DFT results

## MnP-type PdSi (Pnma), -2% (001) biaxial strain
DFT-LDA results
average volume per atom: 14.1 Å³/atom
experimental value: unstrained PdSi (Pnma): volume = 14.51 Å³/atom (diffraction)

## Mg3ZnO4 (P-6m2), -0.75% biaxial strain in the (0001) plane
rigid-ion Morse (force field) results
average volume per atom: 11.0 Å³/atom

## AlPPt5 (P4/mmm)
HSEsol results
average volume per atom: 14.5 Å³/atom

## CdYZnZr (I4/mmm)
HSE06 hybrid DFT results
average volume per atom: 22.3 Å³/atom

## As2Ta (P6422)
PET-MAD-S 1.6 (machine-learned potential) results
average volume per atom: 16.7 Å³/atom

## S2Si (Pna21)
r2SCAN meta-GGA results
average volume per atom: 22.2 Å³/atom
experimental value: S2Si (I-42d): volume = 21.34 Å³/atom (diffraction)

## FeIr5 (Cmmm), +1.2% uniaxial strain along [100]
PET-OMat-S (machine-learned potential) results
average volume per atom: 14.2 Å³/atom

## Zr3AlC2 MAX phase (P63/mmc)
HISS results
average volume per atom: 15.8 Å³/atom

## La3Lu2S3Se3Y (Cm)
HSE06 hybrid DFT results
average volume per atom: 23.9 Å³/atom

## Sn6Zr (Fm-3m)
MS-PBEl results
average volume per atom: 26.6 Å³/atom

## powellite (CaMoO4)
r2SCAN-L results
average volume per atom: 13.0 Å³/atom
experimental value: volume = 12.98 Å³/atom (diffraction)

## C4Si3Ti (R3m)
MACE-MPA-0 (machine-learned potential) results
average volume per atom: 11.2 Å³/atom

## ordered CuIn0.5Al0.5S2 (I-42m), -3% [001] uniaxial strain
DFT (PBEsol) results
average volume per atom: 19.2 Å³/atom

## La2RhNiB2N2 (P-4m2)
DFT-LDA results
average volume per atom: 12.9 Å³/atom

## CoIrMo2Ru2Si6 (Fmm2)
HISS results
average volume per atom: 14.8 Å³/atom

## FeSi2 (P4/mmm)
DFT (PBEsol) results
average volume per atom: 12.2 Å³/atom
experimental value: volume = 12.47 Å³/atom (diffraction)